First-principles data

1. wurtzite AlN (P63mc): DFT (PBE) volume 11 Å³/atom; vs experimental value: volume = 10.43 Å³/atom (diffraction)